crystal & space group & case & observed & functional & remark & result \\
\hline
SrNbSbS6 & P312 & - & - & LDA & doubtful & electronic density of states near the Fermi level (within about 0.2 eV) 0.102 states/eV per atom \\
TiSnTe4 & P2/m & +2% uniaxial strain along [010] & - & vdW-DF-cx & - & electronic density of states near the Fermi level (within about 0.2 eV) 0.558 states/eV per atom \\
lutetium niobate (LuNbO$_4$) & P2$_1$ & - & - & PBEsol & - & isotropic shear modulus μ (Hill approximation) 84.57 GPa; E$_{VRH}$ 217.2 GPa; ν$_{VRH}$ 0.284; polycrystalline longitudinal elastic wave velocity v$_l$ 5.924 km/s; transverse wave speed c$_T$ in a polycrystalline solid 3.253 km/s \\
w-BN & P63mc & - & BN (hexagonal, AA' stacking, P63/mmc): highest zone-centre phonon = 1367 cm⁻¹ (infrared spectroscopy) & LDA & without LO-TO splitting & ω$_{max}$(Γ) 1133 1/cm \\